{"compound": "wurtzite indium(III) phosphide", "space_group": "#186", "method": "PW91", "Voigt–Reuss–Hill shear modulus [GPa]": 31.05, "Hill-averaged Young's modulus [GPa]": 79.55, "C11 [GPa]": 105.1, "C12 [GPa]": 42.93, "C13 [GPa]": 32.27, "experimental value": "InP (F-43m): shear modulus 33 GPa, Young's modulus 95 GPa (polycrystal)"}
{"compound": "cubic CoPd", "space_group": "#221", "method": "r²SCAN", "total magnetic moment per atom [μB/atom]": 1.2, "experimental value": "CoPd (alloy, Fm-3m): saturation moment per atom 1.165 μB (magnetic induction)"}